{"formula": "TaP", "sg": "I41md", "case": "-0.8% uniaxial strain along [110]", "xc": "PET-OMAD-S (machine-learned potential)", "ΔE vs. the undeformed cell [meV/atom]": 1.064, "axial stress under uniaxial loading (tensile positive) [GPa]": -2.885}
{"formula": "InAg₇", "sg": "Fm-3m", "xc": "LAK", "remark": "doubtful: it includes the strain energy of another functional's geometry", "formation energy from the elements [eV per atom]": 0.04}
{"formula": "BiIn₅Se₄", "sg": "Immm", "xc": "DFT (PBEsol)", "bulk modulus B [GPa]": 54}
{"formula": "ordered Hg₀.₅Zn₀.₅SnSb₂", "sg": "Aem2", "xc": "HSE06 hybrid DFT", "remark": "doubtful: it includes the strain energy of another functional's geometry", "energy relative to the I-4 ordering [meV/atom]": 20.76}
{"formula": "C6H4S4", "sg": "P-1", "case": "at 1 GPa", "xc": "HSE06+D3(BJ)", "calculated lowest direct bandgap [eV]": 2.514}
{"formula": "Cu₂ScO₄", "sg": "I4₁/a", "case": "same cell size and shape as GdCu₂O₄", "xc": "HSE06 hybrid DFT", "net magnetic moment μ [μ_B/atom]": 0.14}
{"formula": "PtCoSi₂", "sg": "Pmc2₁", "xc": "r2SCAN meta-GGA", "bulk modulus B [GPa]": 202}
{"formula": "Cu₇Pt₅", "sg": "Cm", "xc": "MEAM (force field)", "cell volume per atom [A^3/atom]": 13.3}
{"formula": "C₅H₁₂Cl₂N₄OZn", "sg": "P-1", "case": "at a pressure of 1.5 GPa", "xc": "r2SCAN+D3(BJ)", "lowest zone-center optical phonon frequency (negative if imaginary) [1/cm]": 41.40}
{"formula": "Be2SSe", "sg": "I-42d", "case": "-2% biaxial strain in the (100) plane", "xc": "TASK", "hole conductivity effective mass (directional harmonic mean) [m_e]": 0.483}
{"formula": "HgCoBa₂O₄", "sg": "P2/m", "xc": "r2SCAN meta-GGA", "remark": "doubtful", "effective mass of electrons [m_e]": 4.75}
{"formula": "AlSBr", "sg": "P2₁/m", "xc": "MS0", "remark": "doubtful: it includes the strain energy of another functional's geometry", "formation energy from the elements [eV per atom]": -1.27}
{"formula": "W₃TiS₄Se₄", "sg": "P3m1", "xc": "HSE06+D3(BJ)", "formation energy from the elements [eV per atom]": -0.92}
{"formula": "ScGa₂B₂N₅", "sg": "R3m", "xc": "PET-MAD-S 1.6 (machine-learned potential)", "cell volume per atom [A^3/atom]": 9.7}
{"formula": "In₃Sc₄Ge", "sg": "Pmm2", "xc": "MACE-MPA-0 (machine-learned potential)", "cell volume per atom [A^3/atom]": 23.0}
{"formula": "MnPt7Si2", "sg": "I4/mmm", "case": "-1% uniaxial strain along [001]", "xc": "r2SCAN meta-GGA", "mean density of states in a window of roughly ±0.2 eV centred on EF [states/eV per atom]": 0.402, "near-EF spin polarization [%]": -5.27, "maximum local spin moment [μ_B]": 4.089}
{"formula": "Sr2Ni2SiGe5", "sg": "Amm2", "xc": "r2SCAN meta-GGA", "formation energy from the elements [eV per atom]": -0.46}
{"formula": "InLaRb₂O₄", "sg": "P2/m", "xc": "N12-SX", "effective mass of electrons [m_e]": 0.35}
{"formula": "InSbSiTe₄", "case": "two-dimensional (2D) nanosheet, same cell size and shape as InSbGeTe₄", "xc": "HSE06@PBE", "calculated electronic band gap [eV]": 0.46}
{"formula": "Se3Te2", "sg": "Cc", "case": "+2.4% biaxial strain in the (001) plane", "xc": "DD-r2SCANH", "calculated electronic band gap [eV]": 1.50, "experiment": "Te0.4Se0.6 (alloy, P3121): band gap = 1.25 eV (film, transmittance and reflectance)"}
{"formula": "TiZnO₃", "sg": "R32", "xc": "PBEsol+U", "remark": "doubtful: it includes the strain energy of another functional's geometry", "energy difference ΔE with respect to the R-3 arrangement having 25% dissimilar-atom pairs [meV/atom]": 33.74}
{"formula": "SnHgK₂Se₄", "sg": "I-42m", "xc": "DFT (PBEsol)", "remark": "doubtful", "effective mass of electrons [m_e]": 0.22}
{"formula": "Al₅Ga₃N₇P", "sg": "P3m1", "xc": "r2SCAN meta-GGA", "mean density of states in a window of roughly ±0.4 eV centred on EF [states/eV per atom]": 0.056}
{"formula": "CrInFBrCl", "sg": "Pmm2", "case": "ferromagnetic", "xc": "r2SCAN meta-GGA", "cell volume per atom [A^3/atom]": 22.3}
{"formula": "VYSrBaO₆", "sg": "I-4", "xc": "HSE06 hybrid DFT", "formation energy from the elements [eV per atom]": -3.04}
{"formula": "PtSnS₂Te₂", "sg": "P2/m", "xc": "r2SCAN+D3(BJ)", "density [g/cm³]": 6.811, "average nearest-neighbor distance [angstrom]": 2.532, "a-axis length [angstrom]": 6.145, "lattice parameter b [angstrom]": 3.853, "unit-cell edge length c [angstrom]": 6.572, "β (conventional cell) [deg]": 97.20}
{"formula": "Sn₂InCu₄Sb", "sg": "Pmm2", "xc": "PET-OMat-S (machine-learned potential)", "bulk modulus B [GPa]": 72}
{"formula": "Ga₄In₃SbAs₆", "sg": "R3m", "xc": "PET-OMAD-S (machine-learned potential)", "cell volume per atom [A^3/atom]": 25.9}
{"formula": "Zr₆Hf₂ON", "sg": "P4/mmm", "case": "P4/mmm atomic arrangement with 33% mixed pairs", "xc": "DFT (PBEsol)", "mean density of states in a window of roughly ±0.4 eV centred on EF [states/eV per atom]": 0.803, "energy relative to the Fm-3m ordering [meV/atom]": 4.369}
{"formula": "Ru3Ni2GeSi4", "sg": "Amm2", "xc": "GAM", "cell volume per atom [A^3/atom]": 11.8}
{"formula": "CrB2", "sg": "R-3m", "case": "+2.4% biaxial strain in the (10-10) plane", "xc": "OFR2", "mean density of states in a window of roughly ±0.2 eV centred on EF [states/eV per atom]": 0.422, "ΔE vs. the undeformed cell [meV/atom]": 18.62, "average of the two in-plane principal stresses (tension taken as positive) [GPa]": 15.46}
{"formula": "AlHgAg₂Sc₄", "sg": "R-3m", "xc": "HSE06 hybrid DFT", "remark": "doubtful: differences from other cells or methods may come from unequal k-meshes, smearings or other settings", "stiffness matrix element C44 [GPa]": 32.90}